Calculations on GaAl4PAs4 in R3m (-2% biaxial strain in the (0001) plane) with PET-OMat-S+D3(BJ) (machine-learned potential) yield an E(ε) − E(0) of 9.439 meV per atom and a mean in-plane normal stress in the tension-positive convention of -3.494 GPa. Calculations on orthorhombic SnTiO2Se in Pmm2, no. 25 with optB88-vdW (remark: doubtful: it relaxed to a cell whose proportions differ from the given one's by over 8%) yield a mean atomic volume of 18.4 Å³ per atom. With revPBE, we obtain for Ta2Nb2ZrWN6 in P-6 a DOS near EF (about ±0.4 eV) of 0.134 states/eV per atom. With HSE06@PBE, we obtain for hexagonal HgBe2S3 in P63mc, no. 186 a calculated Eg^dir of 2.003 eV. Calculations on hexagonal Sb in P63/mmc, no. 194 with LDA yield a DOS near EF (about ±0.2 eV) of 0.645 states/eV per atom and a Fermi-surface average of vF of 12.12 10⁵ m/s. With GGA-PBE, we obtain for Na2AgSn in P63/mmc (on the lattice of Na2MgSn) a lowest ω_opt(Γ) (< 0 if imaginary) of 33.86 cm⁻¹. Calculations on a 2D sheet of Pt4Tl2Bi3I3 with GGA-PBE (remark: doubtful) yield an ionisation energy of 4.77 eV. With GGA-PBE, we obtain for tetragonal Sr2AgCrO4 in P4/mmm, no. 123 (remark: not the ground state) a mean atomic volume of 14.9 Å³ per atom. With GGA-PBE, we obtain for zincblende SiGe in F-43m, no. 216 a bulk modulus B of 75 GPa. Calculations on Os in P63/mmc (at 7.5 GPa) with GGA-PBEsol yield a mean atomic volume of 13.7 Å³ per atom. Measurements on Os (P63/mmc) at ambient pressure find a volume of 13.98 Å³/atom (diffraction). With PET-OMat-S (machine-learned potential), we obtain for Pd3Co3Sn2 in R-3m an E_form of -0.11 eV per atom. Calculations on trigonal In3GaAl2P6 in P3m1, no. 156 with PET-OMat-S+D3(BJ) (machine-learned potential) yield a mean atomic volume of 22.8 Å³ per atom. With rev-vdW-DF2, we obtain for tetragonal CdAlGaS4 in I-4, no. 82 (-3% equibiaxial strain in (110)) a direction-averaged hole mass mh (harmonic mean) of 0.470 m_0, an E(ε) − E(0) of 10.19 meV per atom and a mean in-plane normal stress in the tension-positive convention of -2.521 GPa. Calculations on trigonal Cd5ZnS3Se3 in P3m1, no. 156 with Stillinger-Weber (force field) yield a bulk modulus B of 61 GPa. Calculations on tetragonal IrCoNiSi6 in I4mm, no. 107 with SCAN yield a mean atomic volume of 13.4 Å³ per atom. With MEAM (force field), we obtain for 9R Li in R-3m (+2% uniaxial strain along [0001]) a mean atomic volume of 21.5 Å³ per atom. Experimentally, unstrained Li (R-3m) has a volume of 21.06 Å³/atom (20 K, diffraction). With MACE-MPA-0 (machine-learned potential), we obtain for cubic KNbO3 in Pm-3m, no. 221 a mean atomic volume of 13.4 Å³ per atom. When KNbO3 (P4mm) is measured, the volume is 12.98 Å³/atom (diffraction). Calculations on monoclinic Sc5In2GaN8 in Cm, no. 8 (uniaxial strain ∥ [100]: +1.5%) with GGA-PBEsol yield a direction-averaged hole mass mh (harmonic mean) of 0.724 m_0, an E(ε) − E(0) of 2.705 meV per atom and a longitudinal stress in uniaxial tension (+) or compression (−) of 5.298 GPa. Calculations on ScZrH4 in R-3m (on the lattice of ScTiH4) with GGA-PBEsol yield a calculated band gap of 0.00 eV. With GGA-PBEsol, we obtain for rhombohedral YSc2InN4 in R-3m, no. 166 (uniaxial strain ∥ [0001]: -3.6%) an average lateral strain of 0.829 %. With WC, we obtain for SnSi5 in Imm2 (on the lattice of GeSi5) (remark: doubtful: the gap is so narrow that the bands may be crossed or inverted) a calculated Eg^dir of 0.333 eV. Calculations on LiAlO2 in R-3m with PBE+D3(BJ) yield a calculated band gap of 3.98 eV. Calculations on tetragonal Y2ZnO4 in I4/mmm, no. 139 (P = 4 GPa) with MACE-MPA-0 (machine-learned potential) yield a mean atomic volume of 12.7 Å³ per atom. With PET-OMAD-S (machine-learned potential), we obtain for trigonal Al2PAs in P3m1, no. 156 a mean atomic volume of 21.6 Å³ per atom. Calculations on orthorhombic ZrTaNb2N4 in Pmm2, no. 25 (-1.2% equibiaxial strain in (001)) with GGA-PBEsol yield a mean atomic volume of 10.6 Å³ per atom. Calculations on monoclinic InAl2N3 in Cc, no. 9 (-1.5% equibiaxial strain in (001)) with GGA-PBEsol yield a direction-averaged hole mass mh (harmonic mean) of 0.751 m_0, an E(ε) − E(0) of 6.693 meV per atom and a mean in-plane normal stress in the tension-positive convention of -5.976 GPa. Calculations on orthorhombic Cd2SeSO8 in Amm2, no. 38 (-1.6% equibiaxial strain in (001)) with GGA-PBE yield a maximum distance from Se to its first-shell neighbors of 1.694 Å and a lattice strain Δd/d0 of the (001) planes of 1.655 %. Calculations on trigonal Pb2SnTi3O9 in P-3m1, no. 164 with SevenNet-0 (machine-learned potential) yield a Hill-averaged shear modulus GH of 82.45 GPa, a Young's modulus (Voigt–Reuss–Hill average) of 213.1 GPa, an elastic stiffness c11 of 281.6 GPa, an elastic stiffness c12 of 115.8 GPa, an elastic stiffness c13 of 115.6 GPa and an elastic stiffness c33 of 283.2 GPa. Calculations on a 2D sheet of C (strained -1.6% along both in-plane axes) with r²SCAN yield an E(ε) − E(0) of 18.99 meV per atom and an avg. in-plane σ2D (tension > 0) of -7.428 N/m. Calculations on tetragonal MnFePt6 in P4/mmm, no. 123 with WC yield a DOS near EF (about ±0.2 eV) of 0.810 states/eV per atom, a spin polarization near the Fermi level of 4.49 % and a maximum local spin moment of 3.969 μB. Calculations on hexagonal AgIn3 in P-6m2, no. 187 with LDA yield a mean atomic volume of 21.7 Å³ per atom. Calculations on monoclinic HfTi3O8 in C2/m, no. 12 (under biaxial strain of +4.5% in the (100) plane, other dimensions fixed) with GGA-PBEsol yield an E(ε) − E(0) of 67.20 meV per atom and a mean in-plane normal stress in the tension-positive convention of 20.56 GPa.